With HSE06+D3, we obtain for indium(III) chloride (space group C2/m, no. 12) a cell length a of 6.462 Å, a b lattice parameter of 11.19 Å, a c lattice constant of 6.479 Å, a ρ_calc of 3.318 g cm⁻³, an average nearest-neighbor distance ⟨d_NN⟩ of 2.529 Å and a cell angle beta (conventional cell) of 109.0 degrees. Measurements on it find a = 6.415, b = 11.09, c = 6.292 Å (229.99 K, X-ray diffraction, on the paper's own axes) and a density of 3.46 g/cm³ (298 K).
Calculations on a neutral Ni-on-Ag antisite (site 1 of 2) in PtNi2Ag3O6 (space group C2/m) (36-atom cell) with DFT-r2SCAN (remark: doubtful) yield a mean radial shift ⟨Δr⟩ of the defect's first neighbours (negative if inward) of -0.264 Å and a greatest distance moved by any host atom of 0.267 Å.
With rVV10, we obtain for PdNb2S4Se2 (space group C2/m, no. 12) a DOS within ~0.2 eV of E_F of 0.175 states/eV per atom.
With DFT-r2SCAN, we obtain for Y_Hf in Co2HfSi2 (space group I4/mmm, no. 139) (1 in 5) a DOS within ~0.4 eV of E_F of 0.488 states/eV per atom.
With DFT-r2SCAN, we obtain for MoCo3Si4 (space group R3, no. 146) a DOS within ~0.4 eV of E_F of 0.692 states/eV per atom.
Calculations on Mn_Mg in MgTb (space group Pm-3m, no. 221) (25% Mn) with PBEsol+DMFT yield a maximum dynamically screened moment of a d shell in the paramagnetic state of 3.595 Bohr magnetons and a max. instantaneous d moment of 3.721 Bohr magnetons.
With DFT-r2SCAN, we obtain for the (11-20) surface plane of palladium(II) sulfide (space group P6_3/mmc, no. 194) (10.8 Å film) (remark: doubtful: it includes the strain energy of another functional's geometry) a specific surface energy of 0.55 J/m^2.
Calculations on neutral Vac_V (site 1 of 3) in V7Ge (space group I4/mmm, no. 139) (32-atom cell) with DFT-HSE06 yield a DOS within ~0.4 eV of E_F of 0.763 states/eV per atom.
Calculations on Br substituting for Te (next to 2 Cu and 2 Zr) in Cu2ZrTe3 (space group C2/m) (1 in 12) with DFT-HSE06 (remark: doubtful: it includes the strain energy of another functional's geometry) yield a substitution energy E_sub of 0.19 eV.
Calculations on In_Cu in stannite-type CZGSe (1 in 10) with PET-OMAD-S (machine-learned potential) yield a substitution energy E_sub of 0.54 eV.
With PET-MAD-S 1.6 (machine-learned potential), we obtain for BaSrPbF6 (space group Imm2) a modulus of rigidity (Hill average) of 27.09 GPa, a Young's modulus (Voigt–Reuss–Hill average) of 71.90 GPa, a frequency of the highest optical mode at Γ in the computed cell of 320.0 cm-1, a mixing enthalpy with respect to Immm Ba2PbF6 and Immm Sr2PbF6 of 6.258 meV per atom, a Poisson's ratio (Voigt–Reuss–Hill average) of 0.327 and a speed of sound (longitudinal, polycrystalline) of 4.313 km s⁻¹.
With DFT-PBEsol, we obtain for As_Si (6-fold site) in Pt2Si3 (space group P6_3/mmc, no. 194) (1 in 24) a DOS within ~0.4 eV of E_F of 0.313 states/eV per atom.
With HISS, we obtain for a free-standing 2D crystal of Ta2W2MoS10 (space group Cm, no. 8) (2 layers) (remark: doubtful) a calculated band gap E_g of 0.32 eV.
Calculations on the (11-20) surface plane of Hf6CN2 (space group P-31m, no. 162) (5.6 Å film) with DFT-HSE06 yield a calculated band gap E_g of 0.00 eV.
With DFT (LDA), we obtain for Cl_N in rock-salt yttrium mononitride (1 in 16) a calculated ε(lowest unoccupied) − ε(highest occupied) of 0.000 eV.
With DFT-HSE06, we obtain for Zn_Pd (site 1 of 4) in TaPd9Sb2 (space group P4/mmm, no. 123) (11.1% Zn) a DOS within ~0.4 eV of E_F of 0.504 states/eV per atom.
Calculations on the (001) surface of NbRh (space group P2/m) (4.5 Å film) with DFT-PBEsol yield a DOS within ~0.2 eV of E_F of 1.311 states/eV per atom.
With PET-OMat-S (machine-learned potential), we obtain for Ca_Sr (site 1 of 2) in Sr3Zr2RuO9 (space group P4/mmm, no. 123) (1 in 6) a substitution energy E_sub of 0.58 eV.
With DFT-PBEsol, we obtain for Ni_Pt (site 1 of 2) in Ba6Pt2PdAu (space group R3, no. 146) (1 in 6) a substitution energy E_sub of 1.97 eV.
Calculations on neutral V_Se (site 8 of 8) in SnGe7Se8 (space group Pm, no. 6) (32-atom cell) with rVV10 yield a mean radial shift ⟨Δr⟩ of the defect's first neighbours (negative if inward) of -0.391 Å and a greatest distance moved by any host atom of 0.443 Å.
Calculations on the (0 1 0) surface plane of Ti3C2O (space group C2/m, no. 12) (9.1 Å film) with DFT-PBEsol yield a DOS within ~0.2 eV of E_F of 0.489 states/eV per atom.
Calculations on PbSn3SeS3 (space group Cm, no. 8) with SOGGA yield a harmonic mean of the directional hole effective masses of 0.160 m0.
Calculations on Sr substituting for K (site 2 of 2) in K2CaHfSe4 (space group P2/m) (1 in 8) with MS2 (remark: doubtful: it includes the strain energy of another functional's geometry) yield a substitution energy E_sub of -1.24 eV.
Calculations on the (0 1 0) surface plane of MgCu2SiSSe3 (space group Cm, no. 8) (11.9 Å film) with DFT-PBEsol yield an ionisation energy of 5.55 eV.